DFT results

Li4Ag3AuS4 (space group C2/m) by PBEsol -> mean electronic relative permittivity 6.190, long-wavelength refractive index (mean over directions) 2.488
NbO-type molybdenum mononitride by r2SCAN -> electron-phonon coupling constant λ 0.795, electrons' mean free path at 300 K 5.737 nm
orthorhombic tridymite (silicon dioxide) (space group C2221), (100)-plane biaxial strain: +1% by non-SCC DFTB (tight binding) -> energy relative to the unstrained cell 0.856 meV/atom, mean in-plane stress, positive in tension 0.968 GPa
CuIn2AsSe2 (space group I-4m2), (001)-plane biaxial strain: -3% by PBEsol+SOC -> volume 24.8 Å³ per atom
SbSO (space group I4/mmm) by HSE06 (remark: doubtful) -> calculated smallest direct gap 1.416 eV
TlHBr2 (space group I4/mcm) by MACE-MPA-0 (machine-learned potential) -> formation energy -0.73 eV per atom
pirquitasite (silver zinc tin sulfide) (space group I-4) by r2SCAN -> formation energy -0.52 eV per atom
V7Cr (space group I4/mmm), +3% biaxial strain in the (001) plane, other dimensions held by r2SCAN -> lowest optical phonon at the zone centre (negative if imaginary) 134.2 cm⁻¹
AuCaSb (space group F-43m) by r2SCAN+D3(BJ)-ATM -> volume 25.4 Å³ per atom [lab value: AuCaSb (P63/mmc): volume = 23.85 Å³/atom (diffraction)]
Sr4ZnAu (space group P4/mmm) by r2SCAN -> lowest optical phonon at the zone centre (negative if imaginary) 19.10 cm⁻¹
NaAg2Cl3 (space group I4/mmm) by PET-OMat-S (machine-learned potential) -> lowest optical phonon at the zone centre (negative if imaginary) 32.43 cm⁻¹
Ca3PbF8 (space group Pm-3m) by r2SCAN -> volume 14.4 Å³ per atom
ScZrRuPt (space group I-4m2) by HSE06 -> density of states within about 0.4 eV of the Fermi level 0.514 states/eV per atom
InAlCl6 (space group C2), +0.5% biaxial strain in the (001) plane by HSE06+D3 (remark: without LO-TO splitting) -> highest zone-center phonon frequency 376 cm⁻¹
Sc2H2O2SeS (space group Pm) by r2SCAN (remark: without LO-TO splitting) -> highest zone-center phonon frequency 3389 cm⁻¹
L12 MnPt3 (space group Pm-3m), (110)-plane biaxial strain: -0.8% by HLE17 -> density of states within about 0.2 eV of the Fermi level 0.849 states/eV per atom, mean Fermi velocity 4.149 10⁵ m/s, spin polarisation near the Fermi level -10.70 %, largest spin moment on one atom 4.301 μB [lab value: unstrained MnPt3 (Cu3Au type, Pm-3m): ordered moment = 3.6 μB (for Mn, 77 K, neutron diffraction and magnetization)]
HfZrMoNi (space group P4mm) by SCAN (remark: doubtful: it includes the strain energy of another functional's geometry) -> formation energy -0.26 eV per atom
Pb2AlNbO6 (space group P4/mmm) by BEEF-vdW -> calculated smallest direct gap 0.968 eV
KTlO (space group R-3m) by LDA (remark: without LO-TO splitting) -> highest zone-center phonon frequency 380 cm⁻¹
V4MgC2Sb (space group P-6m2) by LDA (remark: doubtful: it includes the strain energy of another functional's geometry) -> formation energy -0.28 eV per atom
MoAl3 (space group P4/mmm) by PBEsol -> calculated band gap 0.00 eV [lab value: MoAl3 (phase not stated): band gap = 0 eV (metallic, no gap)]
Sc4AsSe3 (space group Cmmm), (001)-plane biaxial strain: +1% by LDA -> density of states within about 0.2 eV of the Fermi level 0.506 states/eV per atom
Sc4RuIr3 (space group Im-3m) by PBEsol -> longitudinal speed of sound in a polycrystal 5.150 km/s, transverse speed of sound in a polycrystal 2.783 km/s, elastic Debye temperature 366.1 K
Ti3Mo2Rh (space group P4/mmm) by r2SCAN -> calculated band gap 0.00 eV
TiMoTaSe6 (space group P3m1) by r2SCAN -> density of states within about 0.2 eV of the Fermi level 0.447 states/eV per atom
CoHgC4N4Se3S (space group P1) by PBEsol -> elastic Debye temperature 118.3 K
1T-TiS2 (space group P-3m1), +2.4% shear strain between [1-100] and [11-20] by rVV10 -> density of states within about 0.2 eV of the Fermi level 0.150 states/eV per atom, mean Fermi velocity 2.473 10⁵ m/s, energy relative to the unstrained cell 1.844 meV/atom, shear stress 1.273 GPa
Ni2Ga2Sn (space group P-3m1), (0001)-plane biaxial strain: -3% by r2SCAN-L -> volume 14.9 Å³ per atom
Cs2MgPbTe4 (space group I-42m) by PET-OMAD-S (machine-learned potential) -> lowest optical phonon at the zone centre (negative if imaginary) 29.59 cm⁻¹
In2GaB6 (space group R-3m) by LDA -> density of states within about 0.2 eV of the Fermi level 0.252 states/eV per atom
ordered Ga0.25Al0.75Sb0.75As0.25 (space group Pmm2), (100)-plane biaxial strain: -1.5% by HSE06 -> lowest optical phonon at the zone centre (negative if imaginary) 63.66 cm⁻¹
Ba2Cu2SSe2 (space group C2/m) by PBEsol -> volume 23.4 Å³ per atom